Formula	Space group	System	Theory	Remark	Result	experiment
MgGeP2	Pna2_1, #33	-	derived from a search for surface states (r2SCAN)	may differ on a face or cut of like energy	share of the crystal's semilocal gap that the face keeps 88 %	-
SrPtAl4(001)	Pmma, #51	-	DFT-r2SCAN	-	work function 2.90 eV	-
Sc2GaAlO6	P31m, #157	-	HSE06+D3	-	calculated least direct gap 5.53 eV; calculated band gap with spin-orbit coupling 5.53 eV; density 4.55 g/cm³; energy above competing phases 12 meV/atom	-
AlGeO2(AsO4)	P1, #1	-	DFT-r2SCAN	-	net moment 0.00 μB/atom	-
delafossite CuInO2	R-3m	-	DFT-HSE06	-	calculated band gap 1.73 eV	-
Ba8Pt3Bi3(13-41)	R3, #146	-	r2SCAN+rVV10	-	surface energy 0.57 J/m2	-
K2InCr2HfSe8	C2/m, #12	-	DFT-r2SCAN	-	bulk modulus 31 GPa	-
Ca7Ti8TcO24	Pm	-	DFT-r2SCAN	-	shear modulus 95 GPa; Young's modulus 239 GPa	-
YPt5As(001)	P4/mmm, #123	-	BEEF-vdW, on RPBE's structures	-	adsorption energy of H by BEEF-vdW -0.19 eV; adsorption energy of O by BEEF-vdW 1.62 eV; adsorption energy of H less that of O by BEEF-vdW -1.82 eV	-
4H-GaAs	-	-	DD-r2SCANH with spin-orbit coupling	-	calculated band gap 1.27 eV	GaAs (zincblende, F-43m): band gap 1.42 eV (298 K)
Nb2SnB3	Cmmm, #65	-	DFT-r2SCAN	-	density 7.24 g/cm³; energy above competing phases 110 meV/atom; cohesive energy 6.36 eV/atom; states at Fermi level 0.27 per eV per atom	-
Mo3S3I	R-3	-	DFT-r2SCAN	the magnetic order is undecided	largest atomic moment 0.13 μB; magnetisation 0.06 T; size of the spin polarisation at Fermi level 28 %; lead of parallel spins over the best other order 0.0 meV per magnetic atom	-
Sc6Cu2O(10-3)	P2_1/c, #14	-	r2SCAN+rVV10	-	surface energy 1.81 J/m2	-
Pt3Au	P4/mmm, #123	-	DFT-r2SCAN	the magnetic order is undecided	net moment 0.20 μB/atom	-
Dy2O2(O2)	C2/m, #12	-	DFT-r2SCAN	-	density 8.44 g/cm³; energy above competing phases -11 meV/atom	-
MoCoB	Pnma, #62	-	DFT-r2SCAN	-	volume 10.1 Å³/atom	volume 10.39 Å³/atom (diffraction)
ScFeP	Pnma	compare: mixture	RPBE	-	volume in RPBE 14.67 Å³ per atom; formation energy in RPBE -0.987 eV per atom; largest moment on an atom in RPBE 2.08 μB	-
Pb3Ta2S4	R-3m, #166	-	vdW-DF3-opt2	-	density 9.02 g/cm³; energy above competing phases 24 meV/atom; states at Fermi level 0.35 per eV per atom	-
Fe6Ga2N	Fm-3m, #225	-	DFT-r2SCAN	-	volume 11.6 Å³/atom	-
MnFe2Si3	Cmmm, #65	-	DFT-r2SCAN	-	energy of formation -0.24 eV/atom	-
Re7CN2	P-6m2, #187	rich: N	DFT-r2SCAN	-	surface energy of the lowest termination of the easiest face at the N-rich limit 1.32 J/m²; work function of the lowest termination of the easiest face at the N-rich limit 6.77 eV	-
tetragonal GeS2	I-42d, #122	-	r2SCAN+rVV10	-	net moment 0.00 μB/atom	-
NbTeCl	C2/m, #12	-	r2SCAN+D4	-	shear modulus 20 GPa; Young's modulus 49 GPa	-
Fe2RuRh3Sn2	Pn-3m, #224	-	DFT-r2SCAN	-	density 10.54 g/cm³; energy above competing phases 27 meV/atom; cohesive energy 5.10 eV/atom; states at Fermi level 0.77 per eV per atom	-